hexagonal ReB2, at 2 GPa by r²SCAN → density of states within about 0.2 eV of the Fermi level 0.196 states/eV per atom, melting point 2621 K; vs measured: ReB2 (P63/mmc) at ambient pressure: melting point 2670 K (roughly, by thermal analysis)
trigonal HfPt2Se6 (space group P-3m1, #164), -1% uniaxial strain along [1-100] by PBE+D3(BJ) → density of states within about 0.2 eV of the Fermi level 0.129 states/eV per atom, energy relative to the unstrained cell 0.801 meV/atom, uniaxial stress, positive in tension -1.197 GPa
cubic Si4GeC3 (space group P-43m, #215), -3% biaxial strain in the (110) plane by LAK → density of states within about 0.2 eV of the Fermi level 0.088 states/eV per atom
orthorhombic SrCuOS (space group Pmmm, #47), on the lattice of CaCuOS by GGA-PBEsol (remark: doubtful) → density of states within about 0.2 eV of the Fermi level 0.290 states/eV per atom
Cu3In4Sn (space group P4mm) by LDA (remark: doubtful) → density of states within about 0.2 eV of the Fermi level 0.433 states/eV per atom
NaCuVN2 (space group P-4m2) by LDA → density of states within about 0.2 eV of the Fermi level 0.413 states/eV per atom, spin polarisation near the Fermi level 4.82 %, largest spin moment on one atom 0.740 μB
hexagonal Pd2Si, at 7.5 GPa by GGA-PBE → density of states within about 0.2 eV of the Fermi level 0.224 states/eV per atom
trigonal Ba2CaSi6 (space group P-3m1, #164) by r²SCAN → density of states within about 0.2 eV of the Fermi level 0.273 states/eV per atom
orthorhombic AuCuNiSn (space group Pmn2_1, #31), +1% uniaxial strain along [001], other dimensions held by GGA-PBE → density of states within about 0.2 eV of the Fermi level 0.464 states/eV per atom, energy relative to the unstrained cell 0.639 meV/atom, uniaxial stress, positive in tension 1.427 GPa
NaHMn2O5 (space group Cm) by GGA-PBE (remark: not the ground state) → density of states within about 0.2 eV of the Fermi level 0.139 states/eV per atom, spin polarisation near the Fermi level 88.34 %, largest spin moment on one atom 2.491 μB
PbFe2SnO6 (space group P4/mmm) by GGA-PBEsol → density of states within about 0.2 eV of the Fermi level 0.432 states/eV per atom, spin polarisation near the Fermi level -4.47 %, largest spin moment on one atom 2.671 μB
tetragonal Mn2Sb (space group P4/nmm, #129) by GGA-PBEsol (remark: not the ground state) → density of states within about 0.2 eV of the Fermi level 0.899 states/eV per atom, spin polarisation near the Fermi level -14.59 %, largest spin moment on one atom 2.924 μB; vs measured: ordered moment 3.87 μB (Cu2Sb type, for Mn, site M(II))